How well do first-principles methods describe C6H18AsO6P3S6 (P-1)?

Volume. Calculations give 12.39 Å³/atom with r2SCAN+rVV10. Experiment gives 13.52 Å³/atom (296 K, diffraction).